Calculated properties

At the rVV10 level, orthorhombic TiBr2Cl [Ama2] shows a theoretical electronic band gap of 0.00 eV.
At the WC level, tetragonal BaSb4O6 [P4/mmm] shows a theoretical electronic band gap of 0.00 eV.
Experiment gives Sr3V2O8 (R-3m) an optical gap of 3.85 eV (rhombohedral, fundamental absorption boundary, optical absorption). According to PBE0, rhombohedral Sr3V2O8 [R-3m] has a theoretical electronic band gap of 6.13 eV.
According to BEEF-vdW, orthorhombic MoNiAg2Al6 [Amm2] (P = 9 GPa) has a theoretical electronic band gap of 0.00 eV.
Experiment gives Xe (Fm-3m) a band gap of 9.3 eV (exciton series limit in absorption and reflection). At the evGW0@PBEsol level, hexagonal Xe [P63/mmc] shows a theoretical electronic band gap of 9.89 eV.
According to LAK, HgInGa4Te8 [P-42m] has a theoretical electronic band gap of 0.00 eV.
According to HSE06, B11 TiAg [P4/nmm] (+1.6% [110] uniaxial strain) has a theoretical electronic band gap of 0.00 eV.
At the HSE06 level, tetragonal Pb2AlTaO6 [P4/mmm] (same cell size and shape as Pb2FeTaO6) shows a theoretical electronic band gap of 2.82 eV.
According to HSE06@PBE, monoclinic HfCl4 [P2/c] has a theoretical electronic band gap of 5.40 eV.
At the HSE06 level, tetragonal HfMn2As2 [I4/mmm] ((110) plane strained biaxially by +0.5%) shows a theoretical electronic band gap of 0.00 eV.
At the HSE06 level, rhombohedral Pb4GeS4Se [R3m] shows a theoretical electronic band gap of 0.84 eV.
At the LAK level, TaC [P63/mmc] (started as NiAs type) shows a theoretical electronic band gap of 0.00 eV.
According to MS2, cubic YCdAl4 [F-43m] has a theoretical electronic band gap of 0.00 eV.
At the HSE06 level, trigonal Pb3SrTa2Se9 [P-3m1] shows a theoretical electronic band gap of 0.79 eV.
At the r2SCAN level, LiGe2 [R-3m] (+3% uniaxial strain along [0001], other dimensions held) shows a theoretical electronic band gap of 0.00 eV.
According to HSE12s, Re2S2SeTe [Pm] has a theoretical electronic band gap of 0.00 eV.
At the HSE06+SOC level, monoclinic C14H24N2NiO15P4 [C2/c] (P = 2 GPa) shows a theoretical electronic band gap of 3.98 eV.
Experiment gives PtAl (P213) a band gap of 0 eV (a metal, no gap). According to rev-vdW-DF2, rhombohedral PtAl [R-3m] has a theoretical electronic band gap of 0.00 eV.
At the HSE06 level, cubic Sr2ScNbO6 [Fm-3m] shows a theoretical electronic band gap of 4.33 eV.
According to HSE06, monoclinic Ca8Ni3Pt [Pm] (under uniaxial strain of -2.4% in the [001] direction, other dimensions fixed) has a theoretical electronic band gap of 0.00 eV.
According to WC, tetragonal LaLu2Co2B2O3 [I4/mmm] (same cell size and shape as LaY2Co2B2O3) has a theoretical electronic band gap of 0.00 eV.
Measurements on ZrW2O8 (P213) find a band gap of 4.0 eV (powder). According to r2SCAN+D3(BJ), trigonal ZrW2O8 [P-3m1] (remark: doubtful: it relaxed to a cell whose proportions differ from the given one's by over 8%) has a theoretical electronic band gap of 3.95 eV.
According to PBEsol, a sheet of CrPS4 has a theoretical electronic band gap of 0.62 eV.
At the HSE06 level, monoclinic Ge2Bi2Te5 [Cm] ((100) plane strained biaxially by -0.8%) shows a theoretical electronic band gap of 0.40 eV.